Benchmark for ε-Ag3Sn (Pmmn)

Melting point: calculated: PET-MAD, by thermodynamic integration, by a universal potential 643 K | expt.: 753 K
Superconducting temperature: calculated: isotropic Eliashberg theory in r2SCAN 0 K; r2SCAN 0 K; anisotropic Eliashberg theory in r2SCAN 0 K; PBEsol+SOC 0 K | expt.: 1.36 K
Volume: calculated: r2SCAN+D3(BJ)-ATM 18.54 Å³/atom; LDA 17.56 Å³/atom; BLYP 21.18 Å³/atom; rSCAN 18.73 Å³/atom; PET-OMat-S (machine-learned potential) 19.46 Å³/atom; r2SCAN-L 19.3 Å³/atom; PET-MAD-S 1.6 (machine-learned potential) 18.87 Å³/atom; HSE06 19.07 Å³/atom; r2SCAN 18.83 Å³/atom; PBEsol 18.16 Å³/atom; MACE-MPA-0 (machine-learned potential) 19.48 Å³/atom; CHGNet 0.3.0 (machine-learned potential) 19.5 Å³/atom; PBE 19.42 Å³/atom; r2SCAN+rVV10 18.45 Å³/atom | expt.: 18.49 Å³/atom (diffraction)